Computed values

KZn4BiO3 [P-6m2] | MACE-MPA-0 (machine-learned potential) (remark: without LO-TO splitting) | highest optical phonon frequency at Γ: 539 cm^-1
InGaBi2 [P-4m2, no. 115] | PET-MAD-S 1.6 (machine-learned potential) (remark: without LO-TO splitting) | highest optical phonon frequency at Γ: 178 cm^-1
Sn2GeS3 [P-3m1, no. 164] | AM05 (remark: without LO-TO splitting) | highest optical phonon frequency at Γ: 239 cm^-1
HgZnTe2 [P3m1, no. 156], +0.5% axial strain in the [0001] direction | Stillinger-Weber (force field) (remark: without LO-TO splitting) | highest optical phonon frequency at Γ: 265 cm^-1
zinc-blende SnC [F-43m] | PET-OMAD-S (machine-learned potential) (remark: without LO-TO splitting) | highest optical phonon frequency at Γ: 554 cm^-1
NaO4I [I4_1/a, no. 88], -1.2% axial strain in the [110] direction | LDA (remark: without LO-TO splitting) | highest optical phonon frequency at Γ: 826 cm^-1; vs experiment: unstrained NaO4I (I41/a): highest zone-centre phonon 847.3 cm⁻¹ (powder, 293 K, Raman)
cubic perovskite RbPbI3 | MS2 (remark: without LO-TO splitting) | highest optical phonon frequency at Γ: 70 cm^-1
CoNiRh4S8 [F-43m] | MACE-MPA-0 (machine-learned potential) (remark: without LO-TO splitting) | highest optical phonon frequency at Γ: 315 cm^-1
Li2NaPb [Fm-3m, no. 225] | LDA (remark: without LO-TO splitting) | highest optical phonon frequency at Γ: 301 cm^-1
Mn2Hg2S3Se [R3m] | MACE-MPA-0 (machine-learned potential) (remark: not the ground state; without LO-TO splitting) | highest optical phonon frequency at Γ: 281 cm^-1
YNbO4 [P-4m2, no. 115] | SevenNet-l3i5 (machine-learned potential) (remark: without LO-TO splitting) | highest optical phonon frequency at Γ: 635 cm^-1; vs experiment: YNbO4 (M fergusonite (monoclinic), C2/c): highest zone-centre phonon 815 cm⁻¹ (powder, Raman-active modes only, Raman spectroscopy)
Ni3Ag3Bi2 [Pm, no. 6] | PET-OMat-S (machine-learned potential) (remark: without LO-TO splitting) | highest optical phonon frequency at Γ: 197 cm^-1
wurtzite CdS [P6_3mc, no. 186] | GGA-PBEsol (remark: without LO-TO splitting) | highest optical phonon frequency at Γ: 296 cm^-1; vs experiment: CdS (F-43m): highest zone-centre phonon 246 cm⁻¹ (film, 4.1 nm, 100 K, in situ resonant Raman)
NiCu2 [I4/mmm, no. 139], under biaxial strain of +1.6% in the (001) plane | MEAM (force field) (remark: without LO-TO splitting) | highest optical phonon frequency at Γ: 240 cm^-1
SnGeO4 [I-4m2, no. 119] | PET-OMAD-S (machine-learned potential) (remark: without LO-TO splitting) | highest optical phonon frequency at Γ: 783 cm^-1
BaRu2Bi2 [I4/mmm, no. 139] | MACE-MPA-0 (machine-learned potential) (remark: without LO-TO splitting) | highest optical phonon frequency at Γ: 151 cm^-1
HfWCN [R3m, no. 160] | MACE-MPA-0 (machine-learned potential) (remark: without LO-TO splitting) | highest optical phonon frequency at Γ: 555 cm^-1
SrZnSn2O6 [R3, no. 146] | GGA-PBEsol (remark: without LO-TO splitting) | highest optical phonon frequency at Γ: 638 cm^-1
hcp Cu [P63/mmc] | r²SCAN (remark: without LO-TO splitting) | highest optical phonon frequency at Γ: 258 cm^-1
CsCl-type LaZn [Pm-3m, no. 221], under biaxial strain of -1% in the (111) plane | GGA-PBE (remark: without LO-TO splitting) | highest optical phonon frequency at Γ: 120 cm^-1
GaB3P4 [P-43m, no. 215] | PBE+D3(BJ) (remark: without LO-TO splitting) | highest optical phonon frequency at Γ: 711 cm^-1
α-Ti [P6_3/mmc, no. 194], under biaxial strain of +0.5% in the (0001) plane | GGA-PBE (remark: without LO-TO splitting) | highest optical phonon frequency at Γ: 182 cm^-1
LiAu2 [P-3m1, no. 164], under biaxial strain of +2.4% in the (0001) plane | SevenNet-l3i5 (machine-learned potential) (remark: without LO-TO splitting) | highest optical phonon frequency at Γ: 404 cm^-1
NiAl2 [Immm] | GGA-PBE (remark: without LO-TO splitting) | highest optical phonon frequency at Γ: 440 cm^-1